[r²SCANh] α-NaVO3 (C2/c), under biaxial strain of -1% in the (001) plane: calculated direct band gap = 4.411 eV [lab value: unstrained NaVO3 (C2/c): band gap = 3.1 eV (powder, 295 K, diffuse reflectance)]
[PW91] Cu2GaAlO4 (P-3m1) (remark: doubtful): direction-averaged hole mass mh (harmonic mean) = 4.008 m0